| Compound | Symmetry | Case | Functional | Remark | Result | experimental value |
|---|---|---|---|---|---|---|
| TiZrN2 | P-6m2 | on the lattice of HfZrN2 | PBE | - | electronic density of states near the Fermi level (within about 0.2 eV) 0.644 states/eV per atom; average electron speed at the Fermi level 2.664 10⁵ m/s; degree of spin polarisation around EF 28.04 %; maximum site-projected spin moment 0.410 μB | - |
| ordered Mg0.5Hg1.5SnSe4 | C2, no. 5 | - | HSE06@PBE | - | computed bandgap 1.10 eV | - |
| ordered In0.5Ga0.5Sb | Pmmn, no. 59 | - | PBEsol | - | electronic density of states near the Fermi level (within about 0.2 eV) 0.506 states/eV per atom | - |
| W2N | P-31m | -1% biaxial strain in the (0001) plane | optB88-vdW | - | elastic strain energy 1.702 meV atom⁻¹; average in-plane stress (tensile positive) -2.273 GPa | - |
| normal spinel Mg2SnO4 | - | - | PBE | - | E_form -2.26 eV per atom | - |
| PbBr2 | R-3m, no. 166 | - | LDA | - | volume 32.7 Å³/atom | PbBr2 (Pnma): volume = 30.32 Å³/atom (diffraction) |
| ordered W0.5Mo0.5O3 | Pm, no. 6 | - | PBE0@PBE | - | computed direct gap Eg,dir 4.652 eV | - |
| TaSbO5 | I4mm, no. 107 | pressurized to 10 GPa | PBEsol | - | cell parameter a 5.267 angstrom; c 8.660 angstrom; crystallographic density Dx 5.290 g/cm^3; mean nearest-neighbour distance 1.862 angstrom; shortest Ta–neighbor distance in the first coordination shell 1.804 angstrom; d_max from Ta to its first coordination shell 1.895 angstrom | - |
| Ni2Cu | Fm-3m | at 20 GPa | PBEsol | - | electronic density of states near the Fermi level (within about 0.2 eV) 1.553 states/eV per atom; average electron speed at the Fermi level 1.385 10⁵ m/s; degree of spin polarisation around EF -82.16 %; maximum site-projected spin moment 0.474 μB | - |
| La2NiGaSb4 | P-4m2, no. 115 | - | AM05 | - | electronic density of states near the Fermi level (within about 0.2 eV) 0.402 states/eV per atom | - |
| In3AlGa2N6 | P31m, no. 157 | - | PET-OMat-S (machine-learned potential) | - | E_form -0.31 eV per atom | - |
| ordered Hg0.5Cd0.5S0.5Se0.5 | P3m1, no. 156 | - | PBE | - | volume 28.3 Å³/atom | - |
| Cd4Al6O12S | I-43m | - | PBE | - | conduction-band effective mass 0.38 m_e | - |
| SnSe | - | nanosheet, in-plane strain: +2%, biaxial | revPBE | - | elastic strain energy 4.251 meV atom⁻¹; mean in-plane stress (σxx + σyy)/2 (negative in compression) 0.652 N/m | - |
| Mo6Cu7 | R-3m, no. 166 | biaxially strained by +1% in the (0001) plane | LDA (VWN) | - | electronic density of states near the Fermi level (within about 0.4 eV) 0.828 states/eV per atom | - |
| cubic BaZrO3 | Pm-3m, no. 221 | - | PBE | - | volume 15.1 Å³/atom | volume = 14.73 Å³/atom (diffraction) |
| wurtzite CdS | - | - | PBE | - | E_form -0.64 eV per atom | formation enthalpy = -162 kJ/mol (α (hexagonal), 298 K) |
| ordered Hf0.5Ti0.5NbSi4 | Cm, no. 8 | - | SevenNet-0 (machine-learned potential) | - | E_form -0.56 eV per atom | - |
| Mo3ReS5Se3 | P3m1, no. 156 | biaxially strained by +1.6% in the (0001) plane | PBE | - | electronic density of states near the Fermi level (within about 0.4 eV) 0.235 states/eV per atom; degree of spin polarisation around EF 18.41 %; maximum site-projected spin moment 0.426 μB | - |
| SrAl4 | I4/mmm, no. 139 | - | LAK | - | computed bandgap 0.00 eV | - |
| moissanite-6H (SiC) | - | initial structure: P63mc | PBE+D3(BJ) | doubtful: it includes the strain energy of another functional's geometry | relative energy vs. the R3m polymorph -0.83 meV atom⁻¹ | - |
| rhombohedral BaTiO3 | - | biaxially strained by +1.5% in the (0001) plane | PBE | doubtful: the result may have an error that comes from the set-up or the analysis | directional harmonic mean hole mass ⟨1/mh*⟩⁻¹ 1.463 m_e | - |
| YIn2AlO6 | R3, no. 146 | +1.6% axial strain along [0001] at fixed cross-section | MACE-MPA-0+D3(BJ) (machine-learned potential) | - | elastic strain energy 2.360 meV atom⁻¹; uniaxial stress σ (positive in tension) 3.836 GPa | - |
| MoSeTe | P-6m2, no. 187 | - | PBE | doubtful: it includes the strain energy of another functional's geometry | E_form -0.40 eV per atom | - |